Calculated properties

Crystal; Space group; System; Method; Remark; Result; expt.
Cd₃HgS₂Se₂; R3m; -; PBEsol; -; frequency of the lowest Γ-point optical mode (negative values denote imaginary frequencies) 23.74 cm⁻¹; -
SiGe; Pnnm; -; r2SCAN; without LO-TO splitting; ω_max(Γ) 481 cm⁻¹; Si0.5Ge0.5 (diamond-type random alloy, Fd-3m): highest zone-centre phonon 490 cm⁻¹ (film, 300 K, Raman scattering)
strontium platinum oxide SrPtO₃; Cmcm; -; r²SCAN+D3(BJ)-ATM; -; "frequency of the lowest Γ-point optical mode (negative values denote imaginary frequencies) 108.2 cm⁻¹; average electronic part of the relative permittivity 6.569; directionally averaged long-wavelength refractive index 2.563"; -
Ta3Nb5Pt2; Amm2; +3.6% shear strain between [010] and [100]; PET-MAD-S 1.6 (machine-learned potential); -; "strain energy 5.463 meV/atom; τ 2.829 GPa"; -